- F6PtSr [R-3m, #166]: GGA-PBEsol V/N 13 Å3/atom
- TaNb5S8 [Pm]: PET-MAD-S 1.6 (machine-learned potential) V/N 19 Å3/atom
- CsRbSb2Sr2 [P4mm, #99]: HSE V/N 47 Å3/atom
- BaMoO8Tl2W [R3m, #160]: GGA-PBEsol V/N 18 Å3/atom
- Al3IrLa [I4mm, #107]: GGA-PBEsol V/N 20 Å3/atom
- ordered InSe0.5S0.5 [Imm2, #44]: PET-OMAD-S+D3(BJ) (machine-learned potential) V/N 26 Å3/atom
- Al2O3 [P6_3/mmc, #194]: HSE V/N 9 Å3/atom [experiment: Al2O3 (R-3c): volume = 8.47 Å³/atom (diffraction)]
- B2Fe5 [Cmmm, #65]: r²SCAN V/N 10 Å3/atom
- LuAu3 [Pmmn]: WC V/N 19 Å3/atom
- Cs2AuMnBr6 [I4/mmm]: GGA-PBEsol V/N 32 Å3/atom
- GeHfMo [Pnma, #62]: BEEF-vdW V/N 17 Å3/atom
- Fe2NiPt2Si2 [Cm, #8]: r²SCAN V/N 13 Å3/atom